First-principles data

compound  symmetry  functional  theoretical band gap Eg [eV]  lab value
AlSiTe  #166  hybrid DFT (HSE06)  1.49  -
Mg7WO8(O2)4  #1  hybrid DFT (HSE06)  3.04  -
monoclinic LiVO3  C2/c  DD-RSH-CAM  6.52  band gap = 3.1 eV (powder, 295 K, diffuse reflectance)
BaCaO2  #141  hybrid DFT (HSE06)  3.89  -
Sc2GaC  #194  hybrid DFT (HSE06)  0.00  -
Na2ThCl6  #136  DD-r2SCANH with spin-orbit coupling  8.40  -
BaZnOS  #63  DD-RSH-CAM with spin-orbit coupling  4.17  band gap = 3.9 eV (powder, diffuse reflectance)
CaAl2Se4  #66  hybrid DFT (HSE06)  3.90  -